Formula  Symmetry  Case  Functional  Remark  Result  measured
Sn4CGe3  P3m1  -  SevenNet-l3i5 (machine-learned potential)  -  incompressibility 54 GPa  -
NbTiN  P4/nmm  -  PBEsol  -  elastic modulus C33 377.8 GPa; elastic modulus C44 75.02 GPa; Poisson's ratio (Voigt–Reuss–Hill average) 0.338; polycrystalline longitudinal elastic wave velocity vl 7.114 km s⁻¹; transverse acoustic velocity vT in polycrystalline form 3.518 km s⁻¹; θD from elastic constants 506.9 K  -
Sn2SeTe  Cm  +1% uniaxial strain along [100]  MS0  doubtful: the gap is so narrow that the bands may be inverted  effective mass of electrons 0.18 mₑ  -
C4H6O2  P2_1/c  -  RS-DDH  -  computed bandgap 9.32 eV  -
ZrPd2In  Fm-3m  -  r²SCAN  -  elastic modulus C44 62.59 GPa; Poisson's ratio (Voigt–Reuss–Hill average) 0.385; polycrystalline longitudinal elastic wave velocity vl 4.564 km s⁻¹; transverse acoustic velocity vT in polycrystalline form 1.971 km s⁻¹; θD from elastic constants 253.8 K  Debye temperature = 221 K (polycrystal, calorimetric, T^3 term of low-temperature heat capacity in 5 kOe)
AgPdNb  I4mm  -  rSCAN  doubtful: the average over energy may be far from the value at the Fermi level itself, and can even change the other way  average DOS within approximately ±0.2 eV of the Fermi level 0.559 states/eV per atom  -
Au12Zn3Cu  Im-3m  -2.4% biaxial strain in the (001) plane  PBEsol  -  cell volume per atom 16.2 Å^3/atom  -
VSi2C3  P3m1  at 6 GPa  MACE-MPA-0 (machine-learned potential)  -  cell volume per atom 10.5 Å^3/atom  -
Zr2BiNaO6  C2/m  -  LDA+U  -  computed bandgap 3.19 eV  -
GaAlSSe2  P1  -  SG4  -  formation enthalpy -0.67 eV atom⁻¹  -
hcp elemental ruthenium  P6_3/mmc  +1.6% (0001) biaxial strain, out-of-plane dimension fixed  HSE06  -  average DOS within approximately ±0.2 eV of the Fermi level 0.596 states/eV per atom; Fermi-surface average of vF 8.965 10⁵ m/s; strain-induced change in total energy 16.37 meV per atom; mean in-plane stress σ∥ (positive = tensile) 12.48 GPa  -
Fr2AsOF5  I4mm  -  LDA  -  Hill-averaged shear modulus GH 6.59 GPa; Young's modulus (Voigt–Reuss–Hill average) 18.09 GPa; elastic modulus C11 32.67 GPa; elastic modulus C12 18.87 GPa; elastic modulus C13 19.37 GPa  -
Al4Ti3O12  R-3  -  WC  -  harmonic average of the effective mass of holes over crystal directions 1.090 mₑ  -
Sn3CdO4  Amm2  -  LDA  -  cell volume per atom 16.4 Å^3/atom  -
Zr2VTaSe8  P-1  -  HISS  -  maximum spin magnetic moment on a single atom 1.946 μ_B  -
MoW3Se7Te  P3m1  -  HSE06+D3(BJ)  -  computed bandgap 0.93 eV  -
SnInO3  P-31m  biaxial ε∥ = -1.6%, (0001) plane  PET-OMat-S (machine-learned potential)  -  cell volume per atom 17.5 Å^3/atom  -
AgPd5  C2/m  biaxial ε∥ = +1%, (001) plane  PET-OMat-S (machine-learned potential)  -  cell volume per atom 15.9 Å^3/atom  -
C10HgMn2O10  P-1  +1.5% biaxial strain in the (010) plane  r2SCAN+rVV10  without LO-TO splitting  highest optical phonon frequency at Γ 2129 cm⁻¹  -
C5H5NO  P4_12_12  at 6 GPa  HSE06+D3  -  dilatation ΔV/V -20.66 %  -
InRhTa4  I422  -  r²SCAN  doubtful: the cell is unstable against strain in DFT  elastic modulus C11 230.0 GPa; elastic modulus C12 218.6 GPa; elastic modulus C13 155.8 GPa; elastic modulus C33 303.3 GPa; elastic modulus C44 -26.59 GPa  -
Pt2Zr  Immm  -  PBEsol  -  min. optical phonon freq. at Γ (imag. as negative) 86.92 cm⁻¹  -
CaGeAs2  I-42d  -  optB86b-vdW  doubtful: it includes the strain energy of another functional's geometry  formation enthalpy -0.49 eV atom⁻¹  -
C6H4FN3  Fdd2  -  HSE06+D3(BJ)  -  formation enthalpy 0.11 eV atom⁻¹  -